Computed values

CuScBaSe<sub>3</sub> (Cmcm), uniaxial [100] strain of +1.5% | SevenNet-l3i5 (machine-learned potential) | volume 24.7 Å³ per atom
C<sub>7</sub>BrF<sub>4</sub>N (Pna2<sub>1</sub>) | PET-OMAD-S+D3(BJ) (machine-learned potential) | volume 13.9 Å³ per atom [measured: volume 14.34 Å³/atom (180 K, diffraction)]
Co2Pt2Ni3 (C2/m), +2.4% uniaxial strain along [010] | PET-OMat-S (machine-learned potential) | volume 12.4 Å³ per atom
moncheite (PtTe<sub>2</sub>) | GGA-PBEsol | volume 24.1 Å³ per atom [measured: volume 24.43 Å³/atom (diffraction)]